Simulation summary

* TiSiC₂ [P3m1]: PET-OMAD-S+D3(BJ) (machine-learned potential) shear modulus (Hill average) 73.48 GPa, Young's modulus (Hill average) 194.9 GPa, elastic constant C11 325.4 GPa, elastic constant C12 114.8 GPa, elastic constant C13 113.7 GPa, elastic constant C33 349.9 GPa
* VTaO₂Se₂ [Cmmm]: MACE-MPA-0 (machine-learned potential) shear modulus (Hill average) 44.99 GPa, Young's modulus (Hill average) 112.8 GPa, highest zone-centre vibration of the computed cell 576.9 cm⁻¹
* GeZr₃O₈ [C222]: PBE shear modulus (Hill average) 45.82 GPa, Young's modulus (Hill average) 126.1 GPa
* ZnO [P42/mnm]: vdW-DF shear modulus (Hill average) 40.09 GPa, Young's modulus (Hill average) 108.5 GPa, energy relative to the zinc blende structure 15.98 meV/atom; vs expt.: ZnO (P63mc): Young's modulus 123.5 GPa (polycrystal, 298 K); ZnO (wurtzite, P63mc): shear modulus 45.55 GPa (single crystal, 293 K, Hill average from single-crystal constants, ultrasonic pulse)
* PbTi₂HfS₆ [P4/mmm]: SevenNet-0 (machine-learned potential) (remark: doubtful: it relaxed to a cell whose proportions differ from the given one's by over 8%) shear modulus (Hill average) 16.26 GPa, Young's modulus (Hill average) 45.72 GPa, elastic constant C11 143.9 GPa, elastic constant C12 52.14 GPa, elastic constant C13 57.49 GPa, elastic constant C33 111.4 GPa
* Au: EAM (force field) shear modulus (Hill average) 27.59 GPa, Young's modulus (Hill average) 78.45 GPa, elastic constant C11 186.7 GPa, elastic constant C12 157.7 GPa, elastic constant C44 42.29 GPa, Poisson's ratio (Hill average) 0.422; vs expt.: shear modulus 27 GPa, Young's modulus 74.5 GPa (fcc), C11 191 GPa (cubic, single crystal, 298 K, adiabatic), C12 162.8 GPa (A1, single crystal, 298 K, adiabatic), C44 42 GPa (fcc, 298 K), Poisson's ratio 0.42 (fcc, as drawn)
* In₂GaP₃ [P3m1]: MACE-MPA-0 (machine-learned potential) shear modulus (Hill average) 31.18 GPa, Young's modulus (Hill average) 81.30 GPa, elastic constant C11 115.1 GPa, elastic constant C12 47.20 GPa, elastic constant C13 42.28 GPa, elastic constant C33 128.4 GPa
* HfTa₃C₄ [Pm3̄m]: SevenNet-0 (machine-learned potential) shear modulus (Hill average) 137.1 GPa, Young's modulus (Hill average) 359.6 GPa, elastic constant C11 614.5 GPa, elastic constant C12 169.0 GPa, elastic constant C44 98.00 GPa, Poisson's ratio (Hill average) 0.311
* ordered Ca₀.₅Sr₀.₅SnO₃ [Fm3̄m]: rigid-ion Morse (force field) shear modulus (Hill average) 93.62 GPa, Young's modulus (Hill average) 234.3 GPa, elastic constant C11 300.9 GPa, elastic constant C12 85.20 GPa, elastic constant C44 85.18 GPa, Poisson's ratio (Hill average) 0.251
* SiSSe [P3m1]: PBE+D3(BJ) shear modulus (Hill average) 31.65 GPa, Young's modulus (Hill average) 76.76 GPa, elastic constant C11 182.9 GPa, elastic constant C12 41.50 GPa, elastic constant C13 8.81 GPa
* InGaNSb [R3m]: MACE-MPA-0 (machine-learned potential) shear modulus (Hill average) 20.55 GPa, Young's modulus (Hill average) 54.84 GPa, elastic constant C11 79.51 GPa, elastic constant C12 39.21 GPa, elastic constant C13 39.73 GPa, elastic constant C33 102.9 GPa
* hexagonal CdTe: r2SCAN shear modulus (Hill average) 13.67 GPa, Young's modulus (Hill average) 36.83 GPa, elastic constant C11 59.27 GPa, elastic constant C12 33.13 GPa, elastic constant C13 26.70 GPa; vs expt.: CdTe (F-43m): shear modulus 14.2 GPa, Young's modulus 38.4 GPa
* PtRu2NiSi4 [Pm]: PET-OMat-S (machine-learned potential) shear modulus (Hill average) 98.15 GPa, Young's modulus (Hill average) 251.9 GPa
* Sr₂Ge₂As₃Cl₃ [Cm]: MACE-MPA-0 (machine-learned potential) (remark: doubtful: it relaxed to a cell whose proportions differ from the given one's by over 8%) shear modulus (Hill average) 3.84 GPa, Young's modulus (Hill average) 10.71 GPa
* ordered Ba₀.₅Ca₀.₅ZrO₃ [Cmcm]: rigid-ion Morse (force field) shear modulus (Hill average) 91.96 GPa, Young's modulus (Hill average) 232.8 GPa, Poisson's ratio (Hill average) 0.266, longitudinal speed of sound in a polycrystal 7.298 km/s, transverse speed of sound in a polycrystal 4.121 km/s, elastic Debye temperature 566.5 K
* Pb2ZnSSe2 [Cm]: MACE-MPA-0 (machine-learned potential) shear modulus (Hill average) 6.60 GPa, Young's modulus (Hill average) 16.67 GPa, Poisson's ratio (Hill average) 0.263, longitudinal speed of sound in a polycrystal 1.794 km/s, transverse speed of sound in a polycrystal 1.017 km/s, elastic Debye temperature 109.5 K
* CrSi₂ [I4/mmm]: PBEsol shear modulus (Hill average) 181.6 GPa, Young's modulus (Hill average) 422.9 GPa, energy relative to the P6222 structure -13.46 meV/atom, Poisson's ratio (Hill average) 0.164, longitudinal speed of sound in a polycrystal 9.363 km/s, transverse speed of sound in a polycrystal 5.935 km/s; vs expt.: CrSi2 (P6222): shear modulus 153.3 GPa (single crystal), Young's modulus 347 GPa, Poisson's ratio 0.16 (single crystal)
* Pb₂ZrNbO₆ [P4/mmm]: SevenNet-0 (machine-learned potential) shear modulus (Hill average) 58.40 GPa, Young's modulus (Hill average) 156.2 GPa, elastic constant C11 232.7 GPa, elastic constant C12 150.8 GPa, elastic constant C13 96.05 GPa, elastic constant C33 291.3 GPa
* ReMn₂Sn [Fm3̄m]: PET-OMat-S (machine-learned potential) shear modulus (Hill average) 40.16 GPa, Young's modulus (Hill average) 113.7 GPa, elastic constant C11 252.1 GPa, elastic constant C12 212.9 GPa, elastic constant C44 64.70 GPa, Poisson's ratio (Hill average) 0.416
* Ba₂FeTaO₆ [P4/mmm]: PET-OMat-S (machine-learned potential) shear modulus (Hill average) 91.61 GPa, Young's modulus (Hill average) 226.3 GPa, elastic constant C11 290.9 GPa, elastic constant C12 91.03 GPa, elastic constant C13 86.73 GPa, elastic constant C33 194.4 GPa
* CuPbP2 [I-42d]: PET-OMat-S (machine-learned potential) shear modulus (Hill average) 17.53 GPa, Young's modulus (Hill average) 48.11 GPa, elastic constant C11 74.30 GPa, elastic constant C12 54.34 GPa, elastic constant C13 57.96 GPa, elastic constant C33 79.11 GPa
* rutile NiF₂: CHGNet 0.3.0 (machine-learned potential) shear modulus (Hill average) 21.35 GPa, Young's modulus (Hill average) 58.10 GPa, Poisson's ratio (Hill average) 0.360, longitudinal speed of sound in a polycrystal 4.591 km/s, transverse speed of sound in a polycrystal 2.146 km/s, elastic Debye temperature 318.3 K; vs expt.: shear modulus 45.2 GPa (single crystal, Voigt-Reuss-Hill average of measured single-crystal constants), Poisson's ratio 0.331 (rutile, 300 K, Hill average from single-crystal elastic constants, ultrasonic pulse), longitudinal speed of sound 6.147 km/s (rutile, 300 K, isotropic Hill average from single-crystal elastic constants, ultrasonic pulse), transverse speed of sound 3.088 km/s (rutile, 300 K, isotropic Hill average from single-crystal elastic constants, ultrasonic pulse), Debye temperature 461.9 K (rutile, 300 K, from elastic constants, from Hill average sound velocities at room temperature, ultrasonic pulse)
* HfCoGe₂Si₂ [R3m]: MACE-MPA-0 (machine-learned potential) shear modulus (Hill average) 55.40 GPa, Young's modulus (Hill average) 143.9 GPa, elastic constant C11 162.5 GPa, elastic constant C12 83.86 GPa, elastic constant C13 89.40 GPa, elastic constant C33 244.8 GPa
* MgCd₃Zn₃Se₇ [R3m]: PET-OMat-S (machine-learned potential) shear modulus (Hill average) 19.26 GPa, Young's modulus (Hill average) 50.95 GPa, elastic constant C11 76.66 GPa, elastic constant C12 33.61 GPa, elastic constant C13 30.37 GPa, elastic constant C33 89.11 GPa
* Na2MgPbO4 [I-4m2], at 3 GPa: PBEsol shear modulus (Hill average) 69.47 GPa, Young's modulus (Hill average) 171.0 GPa, elastic constant C11 227.9 GPa, elastic constant C12 55.78 GPa, elastic constant C13 57.96 GPa
* Ti₄NbN₅ [I4/m]: PET-OMat-S (machine-learned potential) shear modulus (Hill average) 151.1 GPa, Young's modulus (Hill average) 383.5 GPa, elastic constant C11 508.3 GPa, elastic constant C12 171.3 GPa, elastic constant C13 145.1 GPa, elastic constant C33 549.3 GPa
* galena (PbS), starting from the R3m structure: LDA shear modulus (Hill average) 34.50 GPa, Young's modulus (Hill average) 87.87 GPa, elastic constant C11 162.4 GPa, elastic constant C12 15.77 GPa, elastic constant C44 19.70 GPa, energy relative to the rocksalt structure 0.00 meV/atom; vs expt.: shear modulus 33 GPa (cubic, 293 K, polycrystal average from single-crystal data), Young's modulus 70.2 GPa (rock salt, ultrasonic sound velocity), C11 127 GPa (rock salt, 300 K), C12 28.9 GPa (galena, 298 K), C44 25 GPa (single crystal)
* Ti₂MnIr [P4/mmm]: SevenNet-l3i5 (machine-learned potential) shear modulus (Hill average) 51.63 GPa, Young's modulus (Hill average) 140.5 GPa, elastic constant C11 227.2 GPa, elastic constant C12 160.2 GPa, elastic constant C13 132.3 GPa, elastic constant C33 210.8 GPa
* NbCo₃ [Pm3̄m], using the NbRu₃ cell parameters: MACE-MPA-0 (machine-learned potential) shear modulus (Hill average) 41.29 GPa, Young's modulus (Hill average) 99.62 GPa, elastic constant C11 91.52 GPa, elastic constant C12 39.09 GPa, elastic constant C44 55.98 GPa, Poisson's ratio (Hill average) 0.206
* CoPtSi4 [P4/mmm]: MACE-MPA-0 (machine-learned potential) shear modulus (Hill average) 31.82 GPa, Young's modulus (Hill average) 89.32 GPa, elastic constant C11 207.1 GPa, elastic constant C12 104.1 GPa, elastic constant C13 142.1 GPa, elastic constant C33 204.0 GPa
* IrRuCo2 [P4/mmm]: PET-OMat-S (machine-learned potential) shear modulus (Hill average) 142.1 GPa, Young's modulus (Hill average) 351.8 GPa, elastic constant C11 347.1 GPa, elastic constant C12 135.6 GPa, elastic constant C13 174.1 GPa, elastic constant C33 357.2 GPa
* Rb₂Hf₂O₅ [P4/mmm]: PBEsol shear modulus (Hill average) 45.35 GPa, Young's modulus (Hill average) 117.5 GPa, elastic constant C11 188.2 GPa, elastic constant C12 135.6 GPa, elastic constant C13 46.92 GPa